When YInOTe<sub>2</sub> in P4/nmm (at the lattice parameters of YInOSe<sub>2</sub>) is calculated with MACE-MPA-0 (machine-learned potential), the shear modulus (Hill average) is 26.90 GPa, the Young's modulus (Hill average) is 62.71 GPa, the elastic constant C11 is 55.35 GPa, the elastic constant C12 is 3.24 GPa, the elastic constant C13 is 24.94 GPa and the elastic constant C33 is 84.39 GPa.
When C<sub>4</sub>H<sub>4</sub>P<sub>8</sub> in P2<sub>1</sub>/c is calculated with rVV10, the density is 1.898 g/cm³, the mean distance to the nearest neighbour is 1.548 Å, the lattice constant a is 7.058 Å, the lattice constant b is 6.363 Å, the lattice constant c is 12.53 Å and the β of the conventional cell is 111.2 °.
When the Pu-Ga compound PuGa in I4/mmm is calculated with PBEsol+D3(BJ)-ATM (remark: doubtful: it relaxed to a cell whose proportions differ from the given one's by over 8%), the volume is 18.3 Å³/atom.
When As<sub>2</sub>WTe<sub>3</sub> in P-3m1 (at the lattice parameters of As<sub>2</sub>SbTe<sub>3</sub>) is calculated with HSE06 hybrid DFT, the theoretical band gap is 0.00 eV.
We ran DFT (PBEsol) on barium thallium vanadium oxide (Ba<sub>2</sub>TlVO<sub>6</sub>) in R-3 and found that its density is 7.555 g/cm³, its mean distance to the nearest neighbour is 2.089 Å, its lattice constant a is 5.805 Å, its lattice constant c is 14.14 Å and its mean distance from the V site to its 6 nearest neighbours is 1.879 Å.
We ran r2SCAN meta-GGA on Y<sub>4</sub>P<sub>3</sub>Bi in Pm-3m (pressurized to 1 GPa) and found that its lattice constant a is 5.833 Å, its density is 5.500 g/cm³, its mean distance to the nearest neighbour is 2.917 Å, its shortest distance from Bi to its first shell of neighbours is 2.917 Å, its longest distance from Bi to its first shell of neighbours is 2.917 Å and its change in volume is -1.257 %.
Measurements on MgSnO3 (phase not stated) find an optical gap of 3.38 eV (film, direct allowed, spray-deposited from 1:1 Mg:Sn solution, annealed at 500 C, Tauc plot). When magnesium tin oxide (MgSnO<sub>3</sub>) in P4mm is calculated with HSE06 hybrid DFT, the theoretical band gap is 2.88 eV.
When Sc3Ga in Immm is calculated with SevenNet-0 (machine-learned potential), the bulk modulus is 62 GPa.
We ran DFT-LDA on C<sub>26</sub>H<sub>18</sub>Se<sub>2</sub> in P-1 (pressurized to 2 GPa) (remark: doubtful) and found that its hole mass (harmonic mean over directions) is 3.225 m_e.
When Ge<sub>3</sub>S<sub>2</sub>Te<sub>4</sub> in P3m1 (pressurized to 1 GPa) is calculated with r2SCAN+rVV10, the change in volume is -3.421 %.
We ran vdW-DF-cx on C<sub>18</sub>H<sub>10</sub>Cl<sub>2</sub>O<sub>2</sub>S<sub>2</sub> in P-1 (pressurized to 2 GPa) and found that its hole mass (harmonic mean over directions) is 4.629 m_e.
When LaBi2 in Cmce is calculated with DFT (PBEsol), the density of states within about 0.4 eV of the Fermi level is 0.499 states/eV per atom and the energy relative to the Cmcm structure is 28.24 meV/atom.
We ran rVV10 on niobium manganese telluride (NbMn<sub>2</sub>Te<sub>6</sub>) in C2/m and found that its net moment is 0.46 μB/atom.
We ran optPBE-vdW on the Hf-Co-Ni compound Hf<sub>2</sub>Co<sub>3</sub>Ni<sub>4</sub> in C2/m and found that its theoretical band gap is 0.00 eV.
When C<sub>2</sub>H<sub>6</sub>Cd in P2<sub>1</sub>/c is calculated with r2SCAN+D3(BJ) (remark: doubtful), the hole mass (harmonic mean over directions) is 1.690 m_e.
When potassium silver chloride (K<sub>2</sub>AgCl) in Cmcm is calculated with r2SCAN meta-GGA, the energy of formation is -1.05 eV/atom.
When zirconium oxide (Zr<sub>3</sub>O) in R-3c (+1% isotropic strain within the (11-20) plane) is calculated with HSE06 hybrid DFT, the theoretical band gap is 0.00 eV.
When CuClI in P1 (P1 order with 50% unlike pairs) is calculated with LDA+U, the density of states within about 0.4 eV of the Fermi level is 0.459 states/eV per atom.
Measurements on unstrained SiO2 (P3221) find a volume of 12.56 Å³/atom (diffraction). When β-cristobalite SiO<sub>2</sub> in I-42d (+1.2% isotropic strain within the (100) plane) is calculated with DFT (PBEsol), the volume is 15.5 Å³/atom.
We ran MACE-MPA-0 (machine-learned potential) on the Pt-Ni-Ag compound Pt<sub>5</sub>NiAg<sub>4</sub> in P4/mmm and found that its energy of formation is 0.02 eV/atom.
When the Fe-Co-Sn compound Fe<sub>4</sub>CoSn<sub>2</sub> in R-3m is calculated with MACE-MPA-0 (machine-learned potential), the shear modulus (Hill average) is 49.94 GPa, the Young's modulus (Hill average) is 134.2 GPa, the elastic constant C11 is 252.9 GPa, the elastic constant C12 is 117.4 GPa, the elastic constant C13 is 84.47 GPa and the elastic constant C33 is 214.2 GPa.
Experimentally, Rh (Fm-3m) has a volume of 13.75 Å³/atom (diffraction). When hexagonal close-packed Rh is calculated with r2SCAN meta-GGA (remark: doubtful), the volume is 13.8 Å³/atom.
We ran EAM (force field) on the W-Ni compound W<sub>3</sub>Ni<sub>4</sub> in I4/mmm (remark: doubtful: it relaxed to a cell whose proportions differ from the given one's by over 8%) and found that its bulk modulus is 190 GPa.
We ran r2SCAN meta-GGA on the Ag-Pd-Al compound Ag<sub>2</sub>PdAl<sub>3</sub> in P3m1 and found that its volume is 16.0 Å³/atom.